Formula  Space group  System  Theory  Remark  Result  experiment
monoclinic Ag3PtF7  Cm  neutral missing Ag atom (V(Ag)) (3-fold site), simulation box of 33 atoms  DFT-r2SCAN  -  calculated maximum gap around the Fermi energy 1.622 eV; calculated highest occupied to lowest unoccupied eigenvalue gap 0.025 eV  -
monoclinic KNaTl2O2  Cm  Pb-for-Tl substitution (Pb(Tl)) (site 1 of 2), 1-in-12 replacement  DFT-HSE06  -  calculated maximum gap around the Fermi energy 1.586 eV; calculated highest occupied to lowest unoccupied eigenvalue gap 0.000 eV  -
tetragonal Mg2CdZnO4  I-42m  Bi-for-Cd substitution (Bi(Cd)), 1-in-8 replacement  WC  -  calculated maximum gap around the Fermi energy 1.326 eV; calculated highest occupied to lowest unoccupied eigenvalue gap 0.000 eV  -
ZnC4H4O4  C2  N substituting for C (3-fold site), 1 in 16  DFT-r2SCAN  doubtful  calculated maximum gap around the Fermi energy 2.151 eV  -
YSc3Al4N8  Cm  P substituting for N (site 5 of 8), 12.5% P  DFT-HSE06  -  calculated maximum gap around the Fermi energy 2.333 eV; calculated highest occupied to lowest unoccupied eigenvalue gap 2.333 eV  -
kesterite Cu2ZnSnSe4  -  -  r²SCAN+D3(BJ)  -  calculated maximum gap around the Fermi energy 0.291 eV; calculated highest occupied to lowest unoccupied eigenvalue gap 0.119 eV  band gap = 1.0 eV (tetragonal)
cubic CaAgRhH6  F-43m  -  DFT-HSE06  -  calculated maximum gap around the Fermi energy 3.348 eV; calculated highest occupied to lowest unoccupied eigenvalue gap 3.348 eV  -
orthorhombic perovskite SrHfO3  Pnma  K-for-Sr substitution (K(Sr)), 1-in-8 replacement  DD-r²SCANH  doubtful: the run may have ended in a false, metastable or unconverged electronic or spin state  calculated maximum gap around the Fermi energy 6.047 eV; calculated highest occupied to lowest unoccupied eigenvalue gap 0.000 eV  SrHfO3 (Pnma): band gap = 6.1 eV (film, spectroscopic ellipsometry)
Cu2ZnSiS4  Pmn21  Ge substituting for Zn, 1 in 4  DFT (LDA)  -  calculated maximum gap around the Fermi energy 1.255 eV; calculated highest occupied to lowest unoccupied eigenvalue gap 1.255 eV  undoped Cu2ZnSiS4 (orthorhombic, wurtzite-derived, Pmn21): band gap = 2.94 eV
triclinic Na2MnP2O7  P-1  Mg-for-Na substitution (Mg(Na)) (5-fold site), 1-in-8 replacement  DFT-PBEsol  doubtful: the moment doesn't fit the electron count, so bands are partly filled on this k-mesh  calculated maximum gap around the Fermi energy 1.838 eV; calculated highest occupied to lowest unoccupied eigenvalue gap 0.000 eV  -
α-rhombohedral B  -  Be substitutional (Be(B)) (6-fold site), with 2.08% beryllium  DFT-HSE06  -  calculated maximum gap around the Fermi energy 0.996 eV; calculated highest occupied to lowest unoccupied eigenvalue gap 0.654 eV; total magnetization of the cell 1 μB; maximum site-projected spin moment 0.309 μB  undoped B (phase not stated): band gap = 1.56 eV (indirect, extrapolated to 0 K, optical absorption)
cubic BaSr7Ti8O24  Pm-3m  Na-for-Sr substitution (Na(Sr)) (site 3 of 3), 1-in-7 replacement  TPSS  -  calculated maximum gap around the Fermi energy 1.990 eV; calculated highest occupied to lowest unoccupied eigenvalue gap 0.000 eV  -
orthorhombic Hg3Zn3Se2Te4  Pmm2  -  B3LYP  -  calculated maximum gap around the Fermi energy 0.823 eV; calculated highest occupied to lowest unoccupied eigenvalue gap 0.823 eV  -
orthorhombic Rb2PbO3  Pnma  Sn-for-Pb substitution (Sn(Pb)), 1-in-4 replacement  DFT-HSE06  -  calculated maximum gap around the Fermi energy 2.915 eV; calculated highest occupied to lowest unoccupied eigenvalue gap 2.915 eV  -
monoclinic Na2AcSbTe4  P2/m  -  DFT-HSE06  -  calculated maximum gap around the Fermi energy 1.268 eV; calculated highest occupied to lowest unoccupied eigenvalue gap 1.268 eV  -
tetragonal AgBiOSe  P4/nmm  neutral native Ag interstitial (Ag(i)), simulation box of 32 atoms  r²SCAN+D3(BJ)+SOC  -  calculated maximum gap around the Fermi energy 0.855 eV; calculated highest occupied to lowest unoccupied eigenvalue gap 0.000 eV  undoped AgBiOSe (P4/nmm): band gap = 0.96 eV (powder, optical characterization)